Within PBE0, MgHfO3 (R3c) is found to have a static dielectric constant of 16.
Within r²SCAN, Bi2ZnB2O7 (Pba2) is found to have a static dielectric constant of 20. In experiments on Bi2ZnB2O7 (Pba2), the static permittivity is 36.8 (orthorhombic, single crystal, 298 K, component eps11, constant stress).
Within PBE0, PbZrO4 (P2/c) is found to have a static dielectric constant of 21.
Within HSEsol, Ag3Se4Cl (R3m) is found to have a static dielectric constant of 9.
Within r2SCAN+rVV10, Cs2Te3 (Cmc21) is found to have a static dielectric constant of 10.
Cs3VF8 (P63mc) was studied in r2SCAN+U, where its static dielectric constant equals 7.
Within r2SCAN+U, with HSE06's ε∞, SrLaFeSnO6 (P21) is found to have a static dielectric constant of 23.
half-Heusler TiPtGe (F-43m) was studied in HSEsol, where its static dielectric constant equals 21.
Within r²SCAN, ceria (CeO2) (Fm-3m) is found to have a static dielectric constant of 28. Measurements on CeO2 (Fm-3m) find a static permittivity of 21.2 (293 K, at 0.5 to 1.5 MHz).
BaY2F8 (C2/m) was studied in r2SCAN0, where its static dielectric constant equals 9.
Within r²SCAN, Lu2O2(O2) (C2/m) is found to have a static dielectric constant of 11.
Within HSE06, BaCa2(AsO4)2 (R-3) is found to have a static dielectric constant of 14.
AlNbO4 (P2/c) was studied in HSE06, where its static dielectric constant equals 22. As measured, AlNbO4 (C2/m) has a static permittivity of 12 (ceramic, at microwave frequency).
Zn2SiS4 (I-42m) was studied in B3LYP, where its static dielectric constant equals 8.
Within r2SCAN0, calcium ferrite-type CaAl2O4 (Pnma) is found to have a static dielectric constant of 11.
Within r²SCAN, chalcopyrite AgGaS2 (I-42d) is found to have a static dielectric constant of 9. In experiments on AgGaS2 (I-42d), the static permittivity is 8.41 (average over crystal directions).
Within r2SCAN+U+rVV10, with HSE06's ε∞, Mn3WO6 (R-3) is found to have a static dielectric constant of 29.
Within r²SCAN, MgS (F-43m) is found to have a static dielectric constant of 6. Measurements on MgS (rock salt, Fm-3m) find a static permittivity of 11.
Within HSEsol, wurtzite ZnS (P63mc) is found to have a static dielectric constant of 8. Experimentally, ZnS (phase not stated) has a static permittivity of 8 (polycrystal, Irtran 2, at 8.5-12 GHz).
Gd3YO6 (R-3) was studied in r2SCAN, with HSE06's ε∞, where its static dielectric constant equals 13.
Within r²SCAN, NaInW2O8 (P2/c) is found to have a static dielectric constant of 12.
ZnAlPS (R3m) was studied in HSEsol, where its static dielectric constant equals 9.
Lu6WO12 (R-3) was studied in r2SCAN+rVV10, where its static dielectric constant equals 23.
Ag2Ga2Se3S (C2) was studied in r2SCANh, where its static dielectric constant equals 10.